Calculated properties

β-cobalt metal / LDA / bulk modulus 262 GPa; vs experiment: bulk modulus = 182 GPa (300 K)
Pb3Si5 (P3m1) / PET-MAD-S 1.6 (machine-learned potential) / bulk modulus 37 GPa